DFT results

formula & space group & case & theory & remark & result & lab value \\
\hline
galena (PbS) & Fm-3m & - & PET-MAD-S 1.6 (machine-learned potential) & - & K_0 56 GPa & bulk modulus 51 GPa (alpha, rock salt (B1), angle-dispersive powder XRD in DAC) \\
FeCoNi2B4 & Cm, No. 8 & - & LDA (VWN) & doubtful: it includes the strain energy of another functional's geometry & configurational energy relative to the ordered Pmm2 structure containing 60% unlike pairs -4.291 meV atom⁻¹ & - \\
Al8Te4Se3S & P3m1, No. 156 & (0001) in-plane biaxial strain of -3.6%, no out-of-plane cell relaxation & PBE+D3(BJ) & doubtful & effective mass of electrons 0.59 m_e & - \\
AuAgSn8 & C222, No. 21 & - & PET-OMat-S (machine-learned potential) & - & lowest Γ-point phonon frequency excluding acoustic modes (imaginary reported as negative) 21.44 cm⁻¹ & - \\
HgInGaSe4 & Aem2 & at 2 GPa & GGA-PBEsol & - & atomic volume 25.2 Å^3/atom & - \\
wurtzite InSb & P63mc & - & GGA-PBEsol & doubtful & polycrystalline shear modulus in the Voigt-Reuss-Hill approximation 19.31 GPa; modulus of elasticity (Hill average) 50.54 GPa; C11 71.16 GPa; C12 35.98 GPa; C13 23.69 GPa; C33 87.69 GPa & InSb (zincblende, F-43m): shear modulus 24.2 GPa (isotropic polycrystal average), Young's modulus 61.9 GPa (isotropic polycrystal average) \\
anatase (titania) & - & at 10 GPa & GGA-PBE & - & density ρ 3.990 g/cm^3; average nearest-neighbour interatomic distance 1.921 angstrom; shortest interatomic distance involving Ti 1.921 angstrom & TiO2 (anatase, I41/amd) at ambient pressure: density 3.9 g/cm³ (specific gravity) \\
SiIn & Pm-3m, No. 221 & - & PET-MAD-S 1.6 (machine-learned potential) & - & atomic volume 20.7 Å^3/atom & - \\
diamond (carbon) & - & under uniaxial strain of +4.5% in the [001] direction, other dimensions fixed & PBEsol0 & - & calculated lowest direct bandgap 7.237 eV & unstrained C (diamond, Fd-3m): smallest direct gap 7.3 eV \\
BST50 & Fm-3m, No. 225 & - & r²SCAN & - & E_form -3.47 eV atom⁻¹ & - \\
BaCaTi2O6 & Pm, No. 6 & - & rigid-ion Morse (force field) & doubtful & polycrystalline shear modulus in the Voigt-Reuss-Hill approximation 86.86 GPa; modulus of elasticity (Hill average) 222.4 GPa; VRH Poisson's ratio 0.280; polycrystalline longitudinal elastic wave velocity v_l 7.499 km/s; speed of sound (shear waves, polycrystal) 4.143 km/s; Debye characteristic temperature from elastic data 598.5 K & - \\
CdZnO2 & R-3m, No. 166 & at 12 GPa & GGA-PBEsol & - & atomic volume 10.5 Å^3/atom & - \\
ZnMn2Se4 & Fd-3m & - & GGA-PBE & - & total magnetic moment per atom 1.12 μ_B/atom & - \\
D019 Ti3Sn & - & - & PET-OMat-S (machine-learned potential) & - & atomic volume 18.0 Å^3/atom & - \\
NaH2As3O9 & P-1, No. 2 & - & r²SCAN & - & atomic volume 11.6 Å^3/atom & volume 11.56 Å³/atom (diffraction) \\
ruthenium monosilicide & P213, No. 198 & lattice parameters set to CoSi values & MACE-MPA-0 (machine-learned potential) & - & K_0 468 GPa & - \\
Sc3InAlN5 & R3m, No. 160 & biaxially strained by +2% in the (0001) plane & GGA-PBEsol & - & calculated band gap E_g 0.58 eV & - \\
wurtzite gallium(III) nitride & - & - & r²SCAN & without LO-TO splitting & highest phonon wavenumber at q = 0 (without LO–TO splitting) 696 cm⁻¹ & highest zone-centre phonon 692 cm⁻¹ (300 K, inelastic x-ray scattering) \\
HfZr2TiO8 & Pm, No. 6 & +3.6% [100] uniaxial strain & HSE03 & - & calculated lowest direct bandgap 4.808 eV & - \\
ZnTe & F-43m & -0.5% biaxial strain in the (001) plane & Stillinger-Weber (force field) & - & atomic volume 28.3 Å^3/atom & unstrained ZnTe (F-43m): volume 28.08 Å³/atom (diffraction) \\
MoReSn2Se8 & P3m1, No. 156 & - & DFT-LDA & doubtful: it includes the strain energy of another functional's geometry & E_form -0.17 eV atom⁻¹ & - \\
RuCoPdNi & Pmmm, No. 47 & biaxially strained by +3% in the (001) plane & r²SCAN & - & total magnetic moment per atom 1.39 μ_B/atom & - \\
Mg5Cd3S8 & P-4, No. 81 & under uniaxial strain of +1% in the [100] direction, other dimensions fixed & SevenNet-0 (machine-learned potential) & - & strain-induced change in total energy 0.513 meV atom⁻¹; longitudinal stress in uniaxial tension (+) or compression (−) 0.676 GPa & - \\
open-framework Si (Si24) & Cmcm & -2.4% uniaxial strain along [010] & GGA-PBE & - & unit-cell parameter a 3.869 angstrom; unit cell dimension b 10.49 angstrom; cell parameter along the c axis 12.83 angstrom; density ρ 2.151 g/cm^3; average nearest-neighbour interatomic distance 2.327 angstrom; shortest bond length from Si to its first coordination sphere 2.313 angstrom & Si (Cmcm): a = 3.815, b = 10.684, c = 12.628 Å (single crystal, 100 K, single-crystal X-ray diffraction, on the paper's own axes); unstrained Si (Si24, Cmcm): density 2.163 g/cm³ \\